Calculated properties

CrTlF6 (space group R-3), biaxially strained by +1.5% in the (0001) plane, cell otherwise fixed | hybrid DFT (HSE06) | magnetic moment per atom 0.38 μB/atom
Pb2Sn2GeSTe4 (space group Imm2), biaxially strained by +1% in the (001) plane, cell otherwise fixed | DFT (PBEsol) | hole eff. mass (directional harmonic avg.) 0.096 mₑ | strain-induced change in total energy 2.220 meV atom⁻¹ | average of the two in-plane principal stresses (tension taken as positive) 1.267 GPa
Ga4La3 (space group Immm) | hybrid DFT (HSE06) | cell volume per atom 26.5 Å^3/atom
Mg2GeTe4 (space group I-42m) | RS-DDH | calculated band gap 1.85 eV
RuFe2Sc3Si3 (space group Amm2), -3.6% biaxial strain parallel to (001) | PBEsol+DMFT | maximum PM-phase persistent d-shell moment 0.317 μ_B | largest instantaneous d-electron local moment 1.704 μ_B | quasiparticle mass renormalisation 1.407
LiScZrCoCu2Al3 (space group Pm) | BEEF-vdW | cell volume per atom 16.0 Å^3/atom
Pt3Se4 (space group C2/m) | DFT (PBEsol) | softest optical mode frequency at q = 0 (negative if unstable) 72.34 cm-1
SbTaO4 (space group Cmc21) | r²SCAN+rVV10 (remark: doubtful: it includes the strain energy of another functional's geometry) | E_f -2.43 eV/atom
MnW2Ti (space group P4/nmm), -1.2% biaxial strain parallel to (001) | MGGAC | R(589 nm) 54.34 % | refractive index at a wavelength of 589 nm 4.047 | imaginary part of the refractive index at 589 nm 3.159 | refractive index at a wavelength of 193 nm 1.370 | imaginary part of the refractive index at 193 nm 3.100
NbTa4CrB6 (space group P2/m) | DFT (PBEsol) | cell volume per atom 11.4 Å^3/atom
C4Se6 (space group P21/c) | DFT (PBEsol) (remark: doubtful: it includes the strain energy of another functional's geometry) | E_f 0.63 eV/atom
ordered Cd0.2Hg0.8Se0.6Te0.4 (space group Cm) | DFT (r2SCAN) | cell volume per atom 31.7 Å^3/atom
ordered La2In0.5Ga0.5N (space group P-6m2) | hybrid DFT (HSE06) | cell volume per atom 25.2 Å^3/atom
AgC4N3 (space group Ima2), at p = 4 GPa | rev-vdW-DF2 (remark: doubtful) | electron effective mass 2.63 mₑ
Rh2Al3In3 (space group Pmc21) | DFT (r2SCAN) | calculated band gap 0.00 eV
Co6PdGe4 (space group P3m1) | hybrid DFT (HSE06) (remark: doubtful) | cell volume per atom 13.3 Å^3/atom
V3Si (space group I-4), at the lattice parameters of Nb3Si | DFT (r2SCAN) | average nearest-neighbor distance ⟨d_NN⟩ 2.578 Å | avg. 1NN shell distance (V site) 2.896 Å
Al4InN2P3 (space group R3m) | hybrid DFT (HSE06) | calculated minimum direct band gap 0.642 eV
CuTlO2 (space group P63/mmc), biaxially strained by +3% in the (0001) plane, cell otherwise fixed | DFT (r2SCAN) | strain-induced change in total energy 14.82 meV atom⁻¹ | average of the two in-plane principal stresses (tension taken as positive) 5.178 GPa
RuSrO3 (space group P21/m) | MACE-MPA-0 (machine-learned potential) | bulk elastic modulus 119 GPa; vs experiment: RuSrO3 (orthorhombic perovskite, Pnma): bulk modulus = 192 GPa (powder, 300 K, high-pressure XRD equation of state)
NbTaZnSr3O9 (space group P3m1) | DFT (PBEsol) | E_f -2.88 eV/atom
bcc Fe (space group Im-3m), uniaxially strained by -0.8% along [111] | DFT-LDA | M_orb for the most magnetic atomic species 0.055 μ_B | strain-induced change in total energy 1.019 meV atom⁻¹ | uniaxial stress (tension positive) -3.392 GPa
C7H5Br2NO2 (space group P-1), uniaxially strained by -3% along [001] | r²SCAN+rVV10 (remark: doubtful) | electron effective mass 5.65 mₑ
NbZnAgO4 (space group I-4), -0.75% biaxial strain parallel to (001) | SG4 | cell volume per atom 16.2 Å^3/atom
MoNbSi2C4 (space group P3m1) | PET-OMat-S (machine-learned potential) | cell volume per atom 12.0 Å^3/atom
Ga3Cu4MgCa2 (space group P-4m2) | rMS-RPBEl (remark: doubtful: it includes the strain energy of another functional's geometry) | E_f -0.27 eV/atom
stannite-type InMn2CuSe4 | DFT (r2SCAN) | E_f -0.76 eV/atom
Ni3Cu3Mo2 (space group P-6m2) | DFT (r2SCAN) | E_f 0.23 eV/atom
PdCoTi6 (space group Pm-3) | hybrid DFT (HSE06) | E_f -0.11 eV/atom
SrMoCO2 (space group P4/mmm) | DFT (PBEsol) (remark: doubtful) | D(E) averaged from about 0.2 eV below to about 0.2 eV above E_F 0.472 states/eV per atom
C10H8Br2F2Sb2Pt (space group P-1) | GAM (remark: doubtful: it includes the strain energy of another functional's geometry) | E_f -0.09 eV/atom
Zr2Ti2O (space group P4/mmm), biaxially strained by +1.6% in the (110) plane, cell otherwise fixed | DFT (r2SCAN) | R(589 nm) 59.14 % | refractive index at a wavelength of 589 nm 3.138 | imaginary part of the refractive index at 589 nm 3.687 | refractive index at a wavelength of 193 nm 1.043 | imaginary part of the refractive index at 193 nm 1.804